Simulation summary

At the PBE level, cubic perovskite lead metastannate in Pm-3m, No. 221 shows a Hill-averaged shear modulus GH of 81.29 GPa, a Young's modulus (Voigt–Reuss–Hill average) of 206.2 GPa, an elastic modulus C11 of 264.6 GPa, an elastic modulus C12 of 90.44 GPa and an elastic modulus C44 of 77.66 GPa. According to optB88-vdW, C₂SiV in P3m1, No. 156 (remark: doubtful) has a DOS near EF (about ±0.2 eV) of 0.253 states/eV per atom. At the PET-OMAD-S (machine-learned potential) level, YAgSn in P-62m shows a Hill-averaged shear modulus GH of 39.94 GPa, a Young's modulus (Voigt–Reuss–Hill average) of 102.0 GPa, an elastic modulus C11 of 115.1 GPa, an elastic modulus C12 of 47.61 GPa, an elastic modulus C13 of 58.82 GPa and an elastic modulus C33 of 126.3 GPa. According to SevenNet-l3i5 (machine-learned potential), Hf3Mo2CrN6 in P3m1 (+2% uniaxial strain along [11-20], other dimensions held) (remark: not the ground state) has an elastic strain energy of 4.460 meV/atom and an axial stress under uniaxial loading (tensile positive) of 6.552 GPa. According to PBE+U, Co₄Eu₇Ga₁₂In in P4/m, No. 83 has a lattice parameter a of 10.84 Å and a lattice parameter c of 4.495 Å. According to WC, CsCl-type AgZn has a mean atomic volume of 15.2 Å^3/atom. When it is measured, the volume is 15.72 Å³/atom (diffraction). According to RPBE, WZ indium arsenide has a mean atomic volume of 31.1 Å^3/atom. Experimentally, InAs (F-43m) has a volume of 27.79 Å³/atom (diffraction). According to PBEsol, C₅Ge₂Pb₅ in P3m1, No. 156 (at 1 GPa) has a mean atomic volume of 18.2 Å^3/atom. At the PBE level, Al₂GeHfO₆ in P4/mmm, No. 123 shows a Debye temperature from elastic wave velocities of 644.5 K. According to r2SCAN, TaW in P4/mmm, No. 123 has a DOS near EF (about ±0.2 eV) of 0.654 states/eV per atom and an average band velocity magnitude at EF of 7.232 10⁵ m/s. According to PW91, gadolinium oxide in P-3m1, No. 164 (on the lattice of La2O3) has a net spin moment of 2.80 μB/atom. At the PBEsol level, WMoSi4 in P2 (+3% biaxial strain in the (001) plane) shows a d_max from Si to its first coordination shell of 2.772 Å and an ε⊥ (normal to the (001) plane) of -1.762 %. According to PBEsol0, ordered PbS₀.₇₅Se₀.₂₅ in Fmmm, No. 69 has a theoretical bandgap energy of 1.46 eV. According to PBE+D3(BJ), In₄SSeTe₂ in P3m1, No. 156 (-1% uniaxial strain along [11-20]) has a mean transverse strain ε_trans of 0.294 %. According to PET-MAD-S 1.6 (machine-learned potential), AsGa₃NSb in P3m1, No. 156 has a mean atomic volume of 20.6 Å^3/atom. At the GFN1-xTB (tight binding) level, ordered AlP₀.₇₅As₀.₂₅ in P-4m2, No. 115 shows a lowest zone-center optical phonon frequency (negative if imaginary) of 74.77 cm^-1. At the SevenNet-l3i5 (machine-learned potential) level, CoNiSi₈V₂ in R3m, No. 160 shows a B0 of 169 GPa. According to SevenNet-l3i5 (machine-learned potential), WSO6 in P4mm has a mean atomic volume of 12.0 Å^3/atom. According to PBE+U, vanadium(II) fluoride in P4₂/mnm, No. 136 (+1% biaxial strain in the (001) plane, other dimensions held) has a hole conductivity effective mass (directional harmonic mean) of 3.127 m_e, a largest atomic spin magnetic moment of 2.796 Bohr magnetons, an elastic strain energy of 1.546 meV/atom and an average in-plane stress (tensile positive) of 1.828 GPa. According to PBE, CuRh in Cmmm, No. 65 (at 12 GPa) has a DOS near EF (about ±0.2 eV) of 1.221 states/eV per atom and an average band velocity magnitude at EF of 3.551 10⁵ m/s. At the PBE+D4 level, cadmium chloride in R-3m, No. 166 (+4.5% biaxial strain in the (0001) plane, other dimensions held) shows a theoretical smallest valence-to-conduction band gap at the same k-point of 3.158 eV. Measurements on unstrained CdCl2 (R-3m) find a band gap of 6.4 eV (single crystal, near-normal-incidence reflectance). According to MACE-MPA-0 (machine-learned potential), CdHg₅Te₆ in P31m, No. 157 has a lowest zone-center optical phonon frequency (negative if imaginary) of 22.82 cm^-1. According to MACE-MPA-0 (machine-learned potential), Al₂N₆Sc₃Y in C2, No. 5 (+1% biaxial strain in the (001) plane) has a mean atomic volume of 11.3 Å^3/atom. According to PBE, beta-brass (CuZn) in Pm-3m, No. 221 has a DOS near EF (about ±0.2 eV) of 0.253 states/eV per atom. According to revPBE, NbO₆Pb₂Zr in Pmm2, No. 25 has a theoretical bandgap energy of 0.00 eV. At the vdW-DF-cx level, AlIn₃N₆Y₂ in Cm, No. 8 (remark: doubtful: it includes the strain energy of another functional's geometry) shows a formation enthalpy of -0.73 eV/atom. At the PBE+D3(BJ) level, STeW in R3m, No. 160 (+0.5% biaxial strain in the (0001) plane) shows an elastic strain energy of 0.651 meV/atom and an average in-plane stress (tensile positive) of 1.075 GPa. According to PBE, HgZnS2 in P3m1 has a lowest zone-center optical phonon frequency (negative if imaginary) of 40.20 cm^-1. At the r2SCAN level, KIn2Cl3 in Immm shows a theoretical smallest valence-to-conduction band gap at the same k-point of 2.478 eV. At the vdW-DF level, SnMoSe4 in P2/m shows a DOS near EF (about ±0.2 eV) of 0.550 states/eV per atom. According to PBEsol, AlInO₃ in R3, No. 146 has a mean atomic volume of 11.2 Å^3/atom. At the r2SCAN level, ordered In₀.₁₂₅Al₀.₈₇₅N in P4/mmm, No. 123 (+2% biaxial strain in the (001) plane) shows a theoretical bandgap energy of 3.15 eV.